Simulation summary

Calculations on rhombohedral Hf2CN (R-3m) with PBE yield a density of states within about 0.4 eV of the Fermi level of 0.210 states/eV per atom. Calculations on N substituting for O (next to 1 Si) in HfNbSiGeO8 (I-4m2) (12.5% N) with vdW-DF-C09 yield a density of states within about 0.4 eV of the Fermi level of 0.000 states/eV per atom. Calculations on substitutional tantalum on the niobium site in tetragonal TiNbCuAl5 (P4/mmm) (substitution level 1/4) with PBEsol yield a density of states within about 0.4 eV of the Fermi level of 0.698 states/eV per atom. Calculations on Fe2AlO4 spinel (Fd-3m) with PBEsol yield a density of states within about 0.4 eV of the Fermi level of 0.456 states/eV per atom, a spin polarisation near the Fermi level of -65.21 % and a largest spin moment on one atom of 3.822 μB. With WC, we obtain for a neutral vacant zirconium site in rhombohedral ZrTi4N5 (R-3m) (40-site supercell) a density of states within about 0.4 eV of the Fermi level of 0.368 states/eV per atom. Calculations on AgIr3 (Pm-3m) with PBEsol yield a density of states within about 0.4 eV of the Fermi level of 1.495 states/eV per atom. Calculations on a neutral vacant aluminum site (next to 3 Al, 3 Cu, 2 Ni and 3 Pt) in trigonal PtNiCuAl2 (P3m1) (30-site supercell) with PBEsol yield a density of states within about 0.4 eV of the Fermi level of 0.457 states/eV per atom. With PW91, we obtain for orthorhombic Co3Fe2Ni (Pmm2) a density of states within about 0.4 eV of the Fermi level of 1.079 states/eV per atom, a spin polarisation near the Fermi level of -56.29 % and a largest spin moment on one atom of 2.572 μB. Calculations on cubic CdO (Fm-3m) with PBEsol yield a density of states within about 0.4 eV of the Fermi level of 0.048 states/eV per atom. Calculations on tetragonal WGe2 (I4/mmm) with MS2 yield a density of states within about 0.4 eV of the Fermi level of 0.255 states/eV per atom. Calculations on cubic CoH (Fm-3m) with PBEsol yield a density of states within about 0.4 eV of the Fermi level of 0.677 states/eV per atom, a spin polarisation near the Fermi level of -55.74 % and a largest spin moment on one atom of 1.201 μB. When it is measured, the ordered moment is 1.3 μB (powder, for Co). Calculations on substitutional tin on the antimony site in geversite (PtSb2) (substitution level 1/16) with r2SCAN yield a density of states within about 0.4 eV of the Fermi level of 0.228 states/eV per atom. Calculations on Ti substituting for Nb in NbC (I4/mmm) (under -0.8% of biaxial strain in the (001) plane, 1 in 16) with rev-vdW-DF2 yield a density of states within about 0.4 eV of the Fermi level of 0.351 states/eV per atom. Calculations on B4PN3 (Pm-3m) with r2SCAN (remark: doubtful) yield a density of states within about 0.4 eV of the Fermi level of 0.261 states/eV per atom. Calculations on a neutral niobium-on-tungsten antisite defect in hexagonal NbWS4 (P-6m2) (24-site supercell) with LDA (remark: doubtful) yield a density of states within about 0.4 eV of the Fermi level of 0.480 states/eV per atom. Calculations on TaMoS4 (Pmmn) with PBE+D3(BJ) yield a density of states within about 0.4 eV of the Fermi level of 0.424 states/eV per atom. With PBE, we obtain for a neutral Cd-on-Cu antisite in CdCuSb (F-43m) (24-atom cell) (remark: doubtful: the k-mesh, or the interpolation on it, may be too coarse) a density of states within about 0.4 eV of the Fermi level of 0.292 states/eV per atom. Calculations on N substituting for O in O'3-NaNiO2 (C2/m) (12.5% N) with RPBE yield a density of states within about 0.4 eV of the Fermi level of 0.336 states/eV per atom, a spin polarisation near the Fermi level of 88.39 %, a net spin moment of the cell of 2.991 μB and a largest spin moment on one atom of 0.740 μB. Calculations on a (11-20)-oriented surface of hexagonal FeTe (slab thickness = 4.0 Å) with PBEsol yield a density of states within about 0.4 eV of the Fermi level of 1.530 states/eV per atom, a spin polarisation near the Fermi level of -42.31 % and a largest spin moment on one atom of 1.523 μB. With PBEsol, we obtain for trigonal GaBPAs (P3m1) a density of states within about 0.4 eV of the Fermi level of 0.129 states/eV per atom. With PBE, we obtain for Bi substituting for P in MoP (P3m1) (1 in 18) a density of states within about 0.4 eV of the Fermi level of 0.425 states/eV per atom. With PBEsol, we obtain for a neutral germanium interstitial in trigonal Si3GeSn2 (P3m1) (24-site supercell) a density of states within about 0.4 eV of the Fermi level of 0.209 states/eV per atom. Calculations on tetragonal Pt2CuIn (P4/mmm) with LAK yield a density of states within about 0.4 eV of the Fermi level of 0.264 states/eV per atom. Calculations on WCrN2 (P3m1) with PBEsol (remark: doubtful) yield a density of states within about 0.4 eV of the Fermi level of 0.578 states/eV per atom. Calculations on rhombohedral Si4CGe3 (R3m) with LDA yield a density of states within about 0.4 eV of the Fermi level of 0.095 states/eV per atom. Calculations on orthorhombic Sn2PbSi (Pmm2) with PBE+D3(BJ) yield a density of states within about 0.4 eV of the Fermi level of 0.136 states/eV per atom. Calculations on W (Im-3m) with PBE yield a density of states within about 0.4 eV of the Fermi level of 0.474 states/eV per atom. With PBEsol, we obtain for orthorhombic Ba10InAl10Bi (Pmm2) a density of states within about 0.4 eV of the Fermi level of 0.533 states/eV per atom. Calculations on TiMoAl6 (C2/m) with MS2 yield a density of states within about 0.4 eV of the Fermi level of 0.263 states/eV per atom. Calculations on a neutral vacant carbon site (next to 2 Nb and 4 Ta) in orthorhombic TaNbCN (Pmm2) (32-site supercell) with r2SCAN yield a density of states within about 0.4 eV of the Fermi level of 0.444 states/eV per atom. With optB86b-vdW, we obtain for P substituting for Sb in Ti3Sb (Pm-3n) (25% P) a density of states within about 0.4 eV of the Fermi level of 1.272 states/eV per atom. Calculations on a neutral Co-on-B antisite in YCo3B2 (P6/mmm) (36-atom cell) with PBE yield a density of states within about 0.4 eV of the Fermi level of 0.697 states/eV per atom, a spin polarisation near the Fermi level of -13.74 %, a net spin moment of the cell of 2.644 μB and a largest spin moment on one atom of 1.457 μB.